Computed values

## CrCuF6K2 (Fm-3m, no. 225)
r²SCAN+U, with faces that a learned potential relaxed and DFT didn't results
formation energy of a 5 nm nanoparticle from MLIP-relaxed slabs (no DFT relaxation): -2.689 eV atom⁻¹

## BaV4O10 (C2/m)
DFT (r2SCAN) results
atomic volume: 13.0 Å3/atom

## AsCsO3 (P21/c, no. 14)
hybrid DFT (HSE06) results
calculated band gap: 5.58 eV

## Y2Po2O7 (Fd-3m), (111) surface
DFT (r2SCAN) results
remark: perhaps lowered by a distortion
γ_surf: 0.68 J/m²

## Ag3O4Ta (100) (I-43m, no. 217)
DFT (r2SCAN) results
remark: perhaps lowered by a distortion
γ_surf: 0.60 J/m²

## BaGa4O7 (C2/c)
hybrid DFT (HSE06) results
calculated Eg (direct): 4.25 eV
calculated band gap with SOC: 4.25 eV

## InO4V-I
r²SCAN+rVV10 results
bulk modulus B0: 133 GPa
experiment: InO4V (Cmcm): bulk modulus = 69 GPa (powder, synchrotron X-ray diffraction in a diamond-anvil cell)

## BaLa4O21Rb2Ta5Tl (C2/m, no. 12)
DFT (PBEsol) results
atomic volume: 16.7 Å3/atom

## CoGaS3 (P-3m1, no. 164)
r²SCAN+rVV10 results
calculated band gap: 0.28 eV

## Hf3P6Sc2 (C2/m, no. 12)
DFT (r2SCAN) results
density: 6.18 g cm⁻³
energy above the convex hull of competing phases: 83 meV/atom
energy of cohesion: 5.69 eV atom⁻¹
electronic density of states at the Fermi level N(EF): 0.15 per eV per atom

## MgHg10TcSe4S8 (P1)
r²SCAN+rVV10 results
shear modulus of elasticity: 12 GPa
E: 34 GPa

## Al7Na2P9Zn2 (R3m, no. 160)
r²SCAN+rVV10 results
heat of formation: -0.65 eV atom⁻¹